Calculated properties

nickel orthotellurate (Ni3TeO6) (space group R3) by HSE -> calculated band-gap energy 3.53 eV; vs lab value: optical gap = 2.6 eV (roughly, the onset of strong interband transitions, at 4.2 and 300 K, from optical transmittance, on a single crystal)
NbNaSeS (space group P63mc) by r²SCAN+rVV10 -> shear modulus of elasticity 51 GPa, elastic modulus 127 GPa